Computed values

- SnZrTe$_4$, 2D sheet: PBE unit cell dimension a 3.986 Å, cell length b 7.248 Å, mean nearest-neighbour distance 2.923 Å, z$_{max}$ − z$_{min}$ of the atomic positions 3.576 Å, minimum distance from Te to its nearest neighbors 2.912 Å, longest Te bond length in the first coordination shell 3.056 Å
- CeO2 (P42/mnm): PET-OMat-S (machine-learned potential) relative energy (fluorite-type polymorph taken as zero) 125.2 meV atom⁻¹
- Hf$_4$AuCuAl$_6$ (C2/m), under biaxial strain of -0.5% in the (001) plane: PET-OMat-S (machine-learned potential) average volume per atom 16.9 Å3/atom
- Cd2Bi (P6/mmm), on the lattice of In2Bi: RPBE+SOC (remark: doubtful) DOS within ~0.2 eV of E$_F$ 0.588 states/eV per atom
- NaInBr$_4$ (P3m1), -1.5% strain applied along the [11-20] axis: PBE+D3(BJ) E$_{strain}$ 0.400 meV atom⁻¹, uniaxial stress (+ tensile, − compressive) -0.317 GPa
- CsRbFe$_4$As$_4$ (C2/m), FM spin arrangement: PBEsol DOS within ~0.2 eV of E$_F$ 0.836 states/eV per atom, spin polarization near E$_F$ -65.22 %, largest local spin magnetic moment μ$_{spin}$ 0.856 μB
- LaLuTi$_2$O$_6$ (I-42m), with the lattice vectors of LaLuAl$_2$O$_6$: AM05 DOS within ~0.2 eV of E$_F$ 0.489 states/eV per atom
- tetragonal perovskite lead titanium oxide: GW (G0W0 from PBE) calculated smallest direct gap 3.934 eV
- Mg2TlAlCl8 (Cmmm), at 1 GPa: HSE06@PBE calculated band gap 2.82 eV
- SnSiO$_4$ (Cmmm), +0.8% strain applied along the [100] axis: r2SCAN average volume per atom 9.9 Å3/atom
- InGaN$_2$ (Pmn2$_1$), under biaxial strain of +1% in the (001) plane: PBE E$_{strain}$ 2.420 meV atom⁻¹, mean in-plane normal stress in the tension-positive convention 2.930 GPa
- Mg2CdZnO4 (P4/mmm), -1.5% biaxial strain in the (001) plane: HSE06 calculated band gap 1.82 eV
- HfWN$_2$ (P-6m2), -3% strain applied along the [1-100] axis: PBEsol average volume per atom 10.7 Å3/atom
- AuGaSSe (Cm), under biaxial strain of +1% in the (001) plane: rSCAN calculated band gap 0.00 eV
- YReSi (P4/nmm): RPBE DOS within ~0.2 eV of E$_F$ 0.810 states/eV per atom
- CaMnO$_2$ (R-3m): PET-OMat-S (machine-learned potential) (remark: not the ground state) average volume per atom 12.7 Å3/atom
- ZnSe (P63/mmc): PBE+D3(BJ) (remark: doubtful) DOS within ~0.2 eV of E$_F$ 0.089 states/eV per atom
- MgZnBr4 (P2/m): PBE+D3(BJ) Br-site bond length averaged over the 3 nearest neighbours 2.648 Å
- SnSi$_2$Ge$_3$ (Cc): HSE06@PBE calculated smallest direct gap 1.106 eV
- Co$_3$Cu (C2/m): BLYP DOS within ~0.2 eV of E$_F$ 1.062 states/eV per atom, mean Fermi speed 2.719 10⁵ m/s, spin polarization near E$_F$ -70.28 %, largest local spin magnetic moment μ$_{spin}$ 1.652 μB
- Cs$_3$ScBr$_6$ (Fm-3m): MS2 (remark: doubtful: it includes the strain energy of another functional's geometry) formation energy from the elements -1.96 eV/atom
- alpha-PbO2-type titanium(IV) oxide: GFN1-xTB (tight binding) average volume per atom 9.2 Å3/atom; vs measured: TiO2 (P42/mnm): volume 10.39 Å³/atom (300 K, diffraction)
- Rb$_2$BiPb$_3$ (R-3m): r2SCAN ρ 7.479 g cm⁻³, mean nearest-neighbour distance 3.568 Å, unit cell dimension a 6.727 Å, c lattice constant 17.02 Å, Rb-site bond length averaged over the 16 nearest neighbours 4.032 Å
- Bi$_8$Se$_3$S (P3m1), +2.4% strain applied along the [0001] axis: PBE average volume per atom 31.7 Å3/atom
- CuAu-I AlGaAs$_2$, under biaxial strain of -1.5% in the (110) plane: SevenNet-0+D3(BJ) (machine-learned potential) average volume per atom 22.5 Å3/atom
- Pd (Fm-3m), at 7.5 GPa: GFN1-xTB (tight binding) average volume per atom 15.1 Å3/atom; vs measured: Pd (Fm-3m) at ambient pressure: volume 14.75 Å³/atom (diffraction)
- bismuth oxyselenide (Bi$_2$O$_2$Se) (I4/mmm), -1.5% strain applied along the [001] axis: PBE (remark: without LO-TO splitting) maximum zone-center phonon frequency (no LO-TO splitting) 416 1/cm
- calcium selenogallate (CaGa$_2$Se$_4$) (I-4): GLLB-SC reciprocal of the direction-averaged inverse hole effective mass 1.329 mₑ
- MgZnO$_2$ (P3m1), under an applied pressure of 3 GPa: PBEsol (remark: without LO-TO splitting) maximum zone-center phonon frequency (no LO-TO splitting) 557 1/cm
- Ge$_3$Si$_2$C (P3m1), under biaxial strain of -0.5% in the (0001) plane: PBE average volume per atom 18.7 Å3/atom
- AlVC2 (R3m): AM05 calculated smallest direct gap 1.464 eV
- IrMoO5 (Amm2), +1.6% biaxial strain in the (001) plane: PBEsol unit cell dimension a 3.813 Å, cell length b 3.971 Å, c lattice constant 12.26 Å, ρ 6.587 g cm⁻³, mean nearest-neighbour distance 1.903 Å, minimum distance from O to its nearest neighbors 1.776 Å